Computed values

Crystal & Space group & Case & Method & Remark & Result & lab value \\
\hline
rhombohedral LaFeO3 & R-3c, #167 & biaxially strained by -2.4% in the (0001) plane & DFT-HSE06 & - & magnetic moment 1.00 μB per atom & unstrained LaFeO3 (orthorhombic perovskite, Pnma): saturation moment per atom 0.0088 μB (single crystal, in a saturating field, weak ferromagnetic moment of canted antiferromagnet) \\
rutile (TiO2) & - & - & DFT-r2SCAN & doubtful & lowest optical phonon at the zone centre (negative if imaginary) 76.78 cm⁻¹ & - \\
SrLuAgSe3 & Cmcm & - & BEEF-vdW & - & electron effective mass 0.63 electron masses & - \\
Au2Cu2SnSb & R3m & - & r2SCAN+SOC & - & formation energy 0.07 eV per atom & - \\
CaNiAlSi2 & I-4m2 & on the lattice of CaPdAlSi2 & LAK & - & computed band gap 0.00 eV & - \\
zinc-blende AlN & - & uniaxial strain ∥ [110]: -3% & CHGNet 0.3.0 (machine-learned potential) & - & energy relative to the unstrained cell 5.939 meV/atom; uniaxial stress, positive in tension -5.457 GPa & - \\
Cd4MnSeTe4 & R3m & - & DFT-HSE06 & not the ground state & magnetic moment 0.50 μB per atom & - \\
GeSb2Te4 & R3m, #160 & - & rVV10 & without LO-TO splitting & highest zone-center phonon 171 cm⁻¹ & GeSb2Te4 (alloy, R-3m): highest zone-centre phonon 172.5 cm⁻¹ (film, Raman scattering at 633 nm) \\